{"formula": "O6S2Ti", "sg": "P-3m1", "case": "same cell size and shape as ZrS2O6", "xc": "optB88-vdW", "calculated minimum direct energy gap [eV]": 1.750}
{"formula": "Mn4Se8Sn", "sg": "R-3m", "case": "FM state", "xc": "HSE06 hybrid DFT", "calculated bandgap energy [eV]": 0.00}
{"formula": "As3Be4K", "sg": "P4/mmm", "xc": "PET-OMAD-S (machine-learned potential)", "Hill-averaged shear modulus GH [GPa]": 31.34, "E_VRH [GPa]": 77.08, "single-crystal elastic constant C11 [GPa]": 132.2, "single-crystal elastic constant C12 [GPa]": 14.03, "single-crystal elastic constant C13 [GPa]": 22.86, "single-crystal elastic constant C33 [GPa]": 63.44}
{"formula": "Al4Au2PdPtSr2", "sg": "Amm2", "xc": "PET-OMat-S (machine-learned potential)", "volume [Å³ per atom]": 21.2}
{"formula": "Sr2In2Se5", "sg": "Ima2", "xc": "BLYP", "remark": "doubtful: it includes the strain energy of another functional's geometry", "heat of formation [eV per atom]": -1.17}
{"formula": "C4H3As3", "sg": "Pc", "xc": "r²SCAN+D4", "heat of formation [eV per atom]": 0.55}
{"formula": "AgAl4CuNiPt", "sg": "Pmmm", "xc": "DFT (PBEsol)", "elastic Debye temperature θD [K]": 366.6}
{"formula": "F3Ge3NO4", "sg": "R3", "xc": "r²SCAN+rVV10", "electron effective mass m* [m_e]": 1.62}
{"formula": "CuIn5S4Se4", "sg": "P-42m", "xc": "DFT (PBEsol)", "a-axis lattice constant [Å]": 5.640, "length of lattice vector c [Å]": 11.18, "D_calc [g/cm3]": 5.053, "nearest-neighbor distance averaged over all atoms [Å]": 2.449}
{"formula": "C2F6Se", "sg": "P21/m", "case": "pressurized to 1.5 GPa", "xc": "HSE06+D3", "remark": "doubtful: two programs disagree under rev-vdW-DF2", "a-axis lattice constant [Å]": 5.638, "unit-cell parameter b [Å]": 7.504, "length of lattice vector c [Å]": 5.744, "volume change [%]": -10.88}
{"formula": "CoCu6Pt", "sg": "P-6m2", "case": "same cell size and shape as CoPtNi6", "xc": "r2SCAN meta-GGA", "nearest-neighbor distance averaged over all atoms [Å]": 2.489, "Cu-site bond length averaged over the 12 nearest neighbours [Å]": 2.515}
{"formula": "Ag12NbSb2Zr", "sg": "I4/mmm", "case": "same cell size and shape as ZrNbPd12Sb2", "xc": "PET-OMat-S (machine-learned potential)", "single-crystal elastic constant C44 [GPa]": 77.19, "Poisson's ratio (Voigt–Reuss–Hill average)": 0.401}
{"formula": "CoInSn", "sg": "F-43m", "xc": "PET-OMat-S (machine-learned potential)", "Hill-averaged shear modulus GH [GPa]": 34.79, "E_VRH [GPa]": 92.26, "single-crystal elastic constant C11 [GPa]": 140.0, "single-crystal elastic constant C12 [GPa]": 62.69, "single-crystal elastic constant C44 [GPa]": 32.42, "Poisson's ratio (Voigt–Reuss–Hill average)": 0.326}
{"formula": "Ru3Al2Si", "sg": "Cmmm", "case": "+4.5% biaxial strain in the (100) plane", "xc": "HSE06 hybrid DFT", "DOS near EF (about ±0.2 eV) [states/eV per atom]": 0.350}
{"formula": "C6H5NO2", "sg": "P-1", "case": "pressurized to 0.5 GPa", "xc": "HSE06+D3", "volume [Å³ per atom]": 9.2, "experiment": "C6H5NO2 (P-1) at ambient pressure: volume 9.83 Å³/atom (293 K, diffraction)"}
{"formula": "S3SeSnTa", "sg": "Pm", "xc": "DFT-LDA", "DOS near EF (about ±0.2 eV) [states/eV per atom]": 0.399}
{"formula": "Li2ScTe4Y", "sg": "Cmmm", "xc": "r2SCAN meta-GGA", "volume [Å³ per atom]": 27.1}
{"formula": "AgCo3In2Ni2", "sg": "R3m", "xc": "BEEF-vdW", "DOS near EF (about ±0.2 eV) [states/eV per atom]": 1.357, "electron spin polarization in an energy window around EF [%]": -69.37, "maximum spin magnetic moment on a single atom [μ_B]": 1.479}
{"formula": "LaPb2Pt", "sg": "P4/nmm", "xc": "SevenNet-0 (machine-learned potential)", "remark": "doubtful: it relaxed to a cell whose proportions differ from the given one's by over 8%", "Hill-averaged shear modulus GH [GPa]": 10.51, "E_VRH [GPa]": 29.89, "Poisson's ratio (Voigt–Reuss–Hill average)": 0.422, "polycrystalline longitudinal elastic wave velocity vl [km s⁻¹]": 2.631, "aggregate shear-wave velocity VS [km s⁻¹]": 0.964, "elastic Debye temperature θD [K]": 108.0}
{"formula": "CeGa", "sg": "Pm-3m", "xc": "PBEsol+D3(BJ)", "DOS near EF (about ±0.2 eV) [states/eV per atom]": 3.336, "mean Fermi speed [10⁵ m/s]": 1.110, "electron spin polarization in an energy window around EF [%]": 69.25, "maximum spin magnetic moment on a single atom [μ_B]": 0.547, "relative energy vs. the Cmcm polymorph [meV per atom]": -12.58}
{"formula": "CGe6Pb5", "sg": "Pm", "case": "same cell size and shape as Sn5Ge6C", "xc": "HSE06 hybrid DFT", "calculated bandgap energy [eV]": 0.00}
{"formula": "δ-TaN", "sg": "Fm-3m", "case": "at 2.5 GPa", "xc": "HSE06 hybrid DFT", "volume [Å³ per atom]": 10.4, "experiment": "TaN (P6/mmm) at ambient pressure: volume 11.31 Å³/atom (diffraction)"}
{"formula": "B6Mn2Sc", "sg": "Immm", "case": "without spin polarization", "xc": "LAK", "remark": "doubtful: it includes the strain energy of another functional's geometry", "total energy relative to the ferromagnetically initialized calculation [meV per Mn atom]": 303.1}
{"formula": "Ag2LiSe4Ta", "sg": "I-4", "case": "ε_[100] = -1.5%, uniaxial", "xc": "SG4", "strain energy [meV per atom]": 0.398, "longitudinal stress in uniaxial tension (+) or compression (−) [GPa]": -0.325}